Calculated properties

DFT (PBEsol) run on tetragonal Pd₂SrSiSb (I4mm) finished: formation enthalpy = -0.8 eV atom⁻¹
DFT (LDA) run on rhombohedral Sr₂SSe (R3m) finished: energy per atom referenced to the P4/mmm structure = 78.72 meV per atom
DFT (r2SCAN) run on monoclinic Li₂KCs₃P₂ (Pm) (remark: without LO-TO splitting) finished: highest phonon wavenumber at q = 0 (without LO–TO splitting) = 513 cm⁻¹
PBEsol+DMFT run on B2 rhodium aluminide, under biaxial strain of -1% in the (111) plane finished: maximum long-time d-shell magnetic moment in the paramagnetic phase = 0.047 μB, largest instantaneous d-electron local moment = 1.117 μB, quasiparticle mass enhancement = 1.069
DFT (r2SCAN) run on orthorhombic AlLa₂Si (Amm2) finished: formation enthalpy = -0.7 eV atom⁻¹
DFT (PBEsol) run on scheelite-type scandium orthovanadate (I4₁/a), ε_biax = +2% in the (110) plane, all other strains zero finished: strain-induced change in total energy = 8.630 meV per atom, direction-averaged in-plane stress σip (positive for tension) = 6.388 GPa
PET-OMAD-S (machine-learned potential) run on tetragonal AlGa₂BSb₄ (I4̄2m) finished: lowest optical-branch frequency at the BZ center (negative for an imaginary mode) = 65.21 cm⁻¹, κl,avg (300 K) = 26.53 W m⁻¹ K⁻¹, basal-plane (⊥ c) lattice thermal conductivity at room temperature = 27.96 W m⁻¹ K⁻¹, κL along the c axis at room temperature = 23.66 W m⁻¹ K⁻¹, average κL at room temperature (isotopically pure) = 26.98 W m⁻¹ K⁻¹
PET-OMat-S (machine-learned potential) run on zinc aluminate spinel (Fd3̄m), -1.5% [111] uniaxial strain finished: average volume per atom = 10 Å³/atom [experimental value: unstrained ZnAl2O4 (Fd-3m): volume = 9.44 Å³/atom (diffraction)]
LAK run on tetragonal PtTiCaSrO₆ (I4̄) (remark: doubtful) finished: CBM effective mass = 0.42 m_e
vdW-DF-C09 run on rhombohedral MnCu₃ (R3̄m) (remark: not the ground state) finished: mean density of states in a window of roughly ±0.2 eV centred on EF = 0.642 states/eV per atom, average vF = 3.677 10⁵ m/s, spin polarization near EF = -41.48 %, largest atomic spin magnetic moment = 3.486 μB
DFT (r2SCAN) run on tetragonal InAgGeO₄ (I4̄) finished: CBM effective mass = 0.30 m_e
DFT (r2SCAN) run on monoclinic AlGa₃N₂P₂ (Cm), +0.75% [010] uniaxial strain finished: lowest optical-branch frequency at the BZ center (negative for an imaginary mode) = 88.52 cm⁻¹